As measured, InAs (P63mc) has a highest zone-centre phonon of 217.2 cm⁻¹ (nanostructure, 78 K, Raman scattering).
Task: estimate the DFT-LDA result for wurtzite indium(III) arsenide (+1.5% shear strain between [1-100] and [11-20]) (remark: without LO-TO splitting).
Answer: top zone-centre optical mode 217 cm-1

Experimentally, unstrained Sb (rhombohedral beta-phase (grey arsenic type), R-3m) has a highest zone-centre phonon of 149.2 cm⁻¹ (Raman spectroscopy).
Q: What does PET-OMat-S (machine-learned potential) give for rhombohedral Sb (space group R-3m) (+1.5% uniaxial strain along [0001], other dimensions held) (remark: without LO-TO splitting)?
A: The top zone-centre optical mode is 149 cm-1.

Task: estimate the GGA-PBE result for Heusler MnCo₂Ge (remark: without LO-TO splitting).
Answer: top zone-centre optical mode 264 cm-1

Task: estimate the PET-OMat-S (machine-learned potential) result for WPt (space group P4/mmm) (remark: without LO-TO splitting).
Answer: top zone-centre optical mode 154 cm-1

Q: What does GGA-PBE give for CaBe₂As₂ (space group P3̄m1) (remark: without LO-TO splitting)?
A: The top zone-centre optical mode is 458 cm-1.

Q: What does PET-OMat-S (machine-learned potential) give for PbHgSeTe (space group Pmm2) (remark: without LO-TO splitting)?
A: The top zone-centre optical mode is 125 cm-1.

Q: What does GGA-PBE give for Li3BiO4 (space group Pmn21) (remark: without LO-TO splitting)?
A: The top zone-centre optical mode is 612 cm-1.

Q: What does SevenNet-l3i5+D3(BJ) (machine-learned potential) give for InGaS2 (space group R3m) (on the lattice of InGaSe2) (remark: without LO-TO splitting)?
A: The top zone-centre optical mode is 288 cm-1.

Task: estimate the MACE-MPA-0 (machine-learned potential) result for a two-dimensional (2D) nanosheet of PdTe₂ (palladium ditelluride) (-1% biaxial strain in its plane) (remark: without LO-TO splitting).
Answer: top zone-centre optical mode 214 cm-1

In the lab, unstrained InP (zinc blende (B3), F-43m) shows a highest zone-centre phonon of 306.9 cm⁻¹ (confocal micro-Raman).
Q: What does Vashishta (force field) give for cubic indium(III) phosphide (space group F4̄3m) (+2.4% uniaxial strain along [001]) (remark: without LO-TO splitting)?
A: The top zone-centre optical mode is 314 cm-1.

Q: What does GFN1-xTB (tight binding) give for a two-dimensional (2D) nanosheet of ordered W₀.₅Mo₀.₅Se₂ (remark: without LO-TO splitting)?
A: The top zone-centre optical mode is 308 cm-1.

Task: estimate the MACE-MPA-0 (machine-learned potential) result for Ag₅PS₄ (space group Cmc2₁) (remark: without LO-TO splitting).
Answer: top zone-centre optical mode 396 cm-1

Task: estimate the SevenNet-l3i5 (machine-learned potential) result for SnSi₂Ge₃ (space group Imm2) (remark: without LO-TO splitting).
Answer: top zone-centre optical mode 343 cm-1

In experiments on NiSi (Pnma), the highest zone-centre phonon is 398 cm⁻¹ (film, Raman scattering at room temperature).
Task: estimate the GGA-PBEsol result for NiSi (space group Pmmn) (-1.5% uniaxial strain along [001]) (remark: without LO-TO splitting).
Answer: top zone-centre optical mode 441 cm-1

Q: What does vdW-DF-cx give for ZnSiN₂ (zinc silicon nitride) (space group P3m1) (-0.75% biaxial strain in the (0001) plane) (remark: without LO-TO splitting)?
A: The top zone-centre optical mode is 1005 cm-1.

Q: What does GGA-PBE give for TaMoN₂ (space group P3̄m1) (remark: without LO-TO splitting)?
A: The top zone-centre optical mode is 566 cm-1.

Task: estimate the Stillinger-Weber (force field) result for a sheet of WSe2 (remark: without LO-TO splitting).
Answer: top zone-centre optical mode 363 cm-1

Task: estimate the GGA-PBE result for Ca₃Y₃Sn₂ (space group Pmmm) (remark: without LO-TO splitting).
Answer: top zone-centre optical mode 216 cm-1

Task: estimate the SevenNet-l3i5 (machine-learned potential) result for AlIn₅N₆ (space group Cm) (remark: without LO-TO splitting).
Answer: top zone-centre optical mode 605 cm-1

Task: estimate the r2SCAN+D3(BJ) result for Ca2AlTaO6 (space group P4/mmm) (remark: without LO-TO splitting).
Answer: top zone-centre optical mode 839 cm-1

Q: What does GGA-PBE give for ordered Si₀.₅Sn₀.₅ (space group C2/c) (-0.5% biaxial strain in the (001) plane) (remark: without LO-TO splitting)?
A: The top zone-centre optical mode is 460 cm-1.

Task: estimate the PET-OMAD-S (machine-learned potential) result for Sc₄InBN₆ (space group Cm) (remark: without LO-TO splitting).
Answer: top zone-centre optical mode 1145 cm-1

Q: What does r2SCAN meta-GGA give for CsAu3Se2 (space group P-3m1) (-2.25% biaxial strain in the (10-10) plane, other dimensions held) (remark: without LO-TO splitting)?
A: The top zone-centre optical mode is 242 cm-1.

Q: What does PET-OMAD-S (machine-learned potential) give for Ba₂ZrTiSe₆ (space group P3̄m1) (remark: without LO-TO splitting)?
A: The top zone-centre optical mode is 318 cm-1.

Q: What does r2SCAN meta-GGA give for ordered W₀.₅Mo₀.₅N (space group P6₃/mmc) (remark: without LO-TO splitting)?
A: The top zone-centre optical mode is 566 cm-1.

Experiment gives ZrS2 (P-3m1) a highest zone-centre phonon of 335 cm⁻¹ (Raman at room temperature).
Task: estimate the GGA-PBEsol result for ZrS2 (space group P42/nmc) (remark: without LO-TO splitting).
Answer: top zone-centre optical mode 369 cm-1

Task: estimate the SevenNet-0+D3(BJ) (machine-learned potential) result for CdHg₂S₃ (space group P3m1) (remark: without LO-TO splitting).
Answer: top zone-centre optical mode 281 cm-1

Task: estimate the MACE-MPA-0 (machine-learned potential) result for FeMoPBi (space group P3m1) (remark: without LO-TO splitting).
Answer: top zone-centre optical mode 346 cm-1

Q: What does GGA-PBE give for SnBi (space group I4̄m2) (+3.6% biaxial strain in the (100) plane, other dimensions held) (remark: without LO-TO splitting)?
A: The top zone-centre optical mode is 65 cm-1.

Experiment gives ScN (Fm-3m) a highest zone-centre phonon of 340.7 cm⁻¹ (film, spectroscopic ellipsometry).
Task: estimate the GGA-PBE result for rock-salt scandium mononitride (+3% biaxial strain in the (001) plane) (remark: without LO-TO splitting).
Answer: top zone-centre optical mode 337 cm-1

Task: estimate the DFT-LDA result for Cu₂InGaO₄ (space group P3̄m1) (remark: without LO-TO splitting).
Answer: top zone-centre optical mode 744 cm-1

Task: estimate the MACE-MPA-0 (machine-learned potential) result for ordered Hf₀.₂₅Zr₀.₇₅O₂ (space group P2) (remark: without LO-TO splitting).
Answer: top zone-centre optical mode 715 cm-1